First-principles data

Crystal  Space group  Case  Theory  Remark  Result  lab value
Ge4NbTa2Ti  I-4m2  -  DFT-PBEsol  -  density of states within about 0.2 eV of the Fermi level 0.661 states/eV per atom; shear modulus (Hill average) 60.05 GPa; Young's modulus (Hill average) 159.2 GPa; elastic constant C11 370.0 GPa; elastic constant C12 44.34 GPa; elastic constant C13 43.30 GPa  -
rock-salt YS  Fm-3m  -  AM05  -  density of states within about 0.2 eV of the Fermi level 0.430 states/eV per atom; mean Fermi velocity 9.205 10⁵ m/s  -
NNbTa  P4/nmm  -  WC  -  density of states within about 0.2 eV of the Fermi level 0.552 states/eV per atom  -
NiSi2  Fm-3m  at 20 GPa  DFT-r2SCAN  -  density of states within about 0.2 eV of the Fermi level 0.252 states/eV per atom; mean Fermi velocity 5.948 10⁵ m/s; Drude plasma energy (mean over directions) 5.125 eV; resistivity times mean free path, ρλ (mean over directions) 15.01 10⁻¹⁶ Ω m²  NiSi2 (Fm-3m) at ambient pressure: plasma energy 4.6 eV
hcp Cd  -  at p = 1 GPa  DFT-r2SCAN  -  density of states within about 0.2 eV of the Fermi level 0.258 states/eV per atom  -
α-Ti  -  at p = 1.5 GPa  DFT-r2SCAN  -  density of states within about 0.2 eV of the Fermi level 0.891 states/eV per atom; mean Fermi velocity 3.043 10⁵ m/s; Drude plasma energy (mean over directions) 3.943 eV; Drude plasma energy (in the basal plane) 3.876 eV; Drude plasma energy (along c) 4.075 eV; resistivity times mean free path, ρλ (mean over directions) 11.98 10⁻¹⁶ Ω m²  Ti (P63/mmc) at ambient pressure: plasma energy 2.52 eV (Drude fit by eye to infrared optical constants)
Ca2N  R-3m  under biaxial strain of -0.75% in the (0001) plane  PBE+D3(BJ)  -  density of states within about 0.2 eV of the Fermi level 0.292 states/eV per atom; mean Fermi velocity 4.679 10⁵ m/s  -
AgGa2Ti  I-4m2  -  DFT-PBEsol  -  density of states within about 0.2 eV of the Fermi level 0.686 states/eV per atom; mean Fermi velocity 4.237 10⁵ m/s; shear modulus (Hill average) 45.78 GPa; Young's modulus (Hill average) 121.1 GPa; elastic constant C11 167.4 GPa; elastic constant C12 106.9 GPa  -
C2GeW  P3m1  keeping the WSiC2 lattice  r2SCAN+SOC  -  density of states within about 0.2 eV of the Fermi level 0.215 states/eV per atom; mean Fermi velocity 5.672 10⁵ m/s  -
breithauptite (NiSb)  P63/mmc  at 5 GPa  WC  -  density of states within about 0.2 eV of the Fermi level 0.480 states/eV per atom  -
CoAl  P4/mmm  on the lattice of TaAl  DFT-PBE  -  density of states within about 0.2 eV of the Fermi level 1.831 states/eV per atom; mean Fermi velocity 2.092 10⁵ m/s; spin polarisation near the Fermi level -69.60 %; largest spin moment on one atom 1.329 μB; Drude plasma energy (mean over directions) 5.081 eV; Drude plasma energy (in the basal plane) 4.754 eV  -
cubic Mg2Sn  -  -  PW91  doubtful  density of states within about 0.2 eV of the Fermi level 0.074 states/eV per atom  -
C4Ta2TiV  P4/mmm  -  DFT-PBE  -  density of states within about 0.2 eV of the Fermi level 0.413 states/eV per atom  -
CsCl-type AlRu  -  -  DFT (LDA)  -  density of states within about 0.2 eV of the Fermi level 0.753 states/eV per atom; mean Fermi velocity 5.826 10⁵ m/s; shear modulus (Hill average) 119.8 GPa; Young's modulus (Hill average) 307.1 GPa; elastic constant C11 360.0 GPa; elastic constant C12 171.1 GPa  shear modulus 106 GPa (polycrystal, experimental column of Table 8), Young's modulus 267 GPa (B2)
TiNbCo6  P-6m2  -  WC  -  density of states within about 0.2 eV of the Fermi level 1.086 states/eV per atom  -
AlMo3  Immm  -  DFT-r2SCAN  -  density of states within about 0.2 eV of the Fermi level 0.708 states/eV per atom; mean Fermi velocity 3.985 10⁵ m/s; Drude plasma energy (mean over directions) 4.893 eV; resistivity times mean free path, ρλ (mean over directions) 9.806 10⁻¹⁶ Ω m²  -
ordered Mg0.5Zn0.5Ag  Fm-3m  -  vdW-DF-C09  -  density of states within about 0.2 eV of the Fermi level 0.254 states/eV per atom; mean Fermi velocity 13.75 10⁵ m/s  -
CHfN2Zr2  P3m1  -  LDA (VWN)  -  density of states within about 0.2 eV of the Fermi level 0.287 states/eV per atom  -
Ti2Ag  I4/mmm  -  LAK  -  density of states within about 0.2 eV of the Fermi level 0.561 states/eV per atom; mean Fermi velocity 3.889 10⁵ m/s  -
shandite-type Ni3S2Sn2  R-3m  -  DFT-PBE  -  density of states within about 0.2 eV of the Fermi level 0.519 states/eV per atom  -
rock-salt TiN  Fm-3m  at 4.5 GPa  PW91  -  density of states within about 0.2 eV of the Fermi level 0.422 states/eV per atom; mean Fermi velocity 7.018 10⁵ m/s; Drude plasma energy (mean over directions) 7.726 eV; resistivity times mean free path, ρλ (mean over directions) 5.998 10⁻¹⁶ Ω m²  TiN (Fm-3m) at ambient pressure: plasma energy 7 eV
B2 MgPd  -  -  DFT-PBEsol  -  density of states within about 0.2 eV of the Fermi level 0.450 states/eV per atom; mean Fermi velocity 7.835 10⁵ m/s; Drude plasma energy (mean over directions) 7.569 eV; resistivity times mean free path, ρλ (mean over directions) 8.105 10⁻¹⁶ Ω m²  -
cubic NZr  -  under biaxial strain of +3.6% in the (001) plane  LDA+SOC  -  density of states within about 0.2 eV of the Fermi level 0.344 states/eV per atom; mean Fermi velocity 9.801 10⁵ m/s  -
Hg2S  Pn-3m  -  SCAN  doubtful  density of states within about 0.2 eV of the Fermi level 0.693 states/eV per atom  -
HfN3NbV  I4mm  keeping the HfTiNbN3 lattice  DFT-PBE  -  density of states within about 0.2 eV of the Fermi level 0.555 states/eV per atom  -
SiSr  Cmcm  -  DFT-PBE  -  density of states within about 0.2 eV of the Fermi level 0.373 states/eV per atom; mean Fermi velocity 3.601 10⁵ m/s; Drude plasma energy (mean over directions) 2.619 eV; resistivity times mean free path, ρλ (mean over directions) 33.76 10⁻¹⁶ Ω m²  -
AgCu2Ru  I-4m2  -  AM05  -  density of states within about 0.2 eV of the Fermi level 1.181 states/eV per atom; mean Fermi velocity 1.645 10⁵ m/s; spin polarisation near the Fermi level -14.84 %; largest spin moment on one atom 0.263 μB  -
Nb2AlC MAX phase  P63/mmc  -4.5% biaxial strain in the (10-10) plane  DFT-r2SCAN  -  density of states within about 0.2 eV of the Fermi level 0.340 states/eV per atom; energy relative to the unstrained cell 72.53 meV/atom; mean in-plane stress, positive in tension -18.54 GPa  -
L12 Al3Hf  -  -  DFT-PBEsol  -  density of states within about 0.2 eV of the Fermi level 0.429 states/eV per atom; mean Fermi velocity 8.191 10⁵ m/s; Drude plasma energy (mean over directions) 7.292 eV; resistivity times mean free path, ρλ (mean over directions) 8.625 10⁻¹⁶ Ω m²  -
Pt2Mo-type VNi2  Immm  -  WC  -  density of states within about 0.2 eV of the Fermi level 0.842 states/eV per atom; mean Fermi velocity 3.534 10⁵ m/s  -
CInTa3  Pm-3m  -  DFT-r2SCAN  -  density of states within about 0.2 eV of the Fermi level 1.277 states/eV per atom  -
CuLi2Sn  F-43m  -  DFT-PBEsol  -  density of states within about 0.2 eV of the Fermi level 0.255 states/eV per atom; mean Fermi velocity 10.05 10⁵ m/s; shear modulus (Hill average) 36.73 GPa; Young's modulus (Hill average) 91.21 GPa; elastic constant C11 82.71 GPa; elastic constant C12 46.84 GPa  -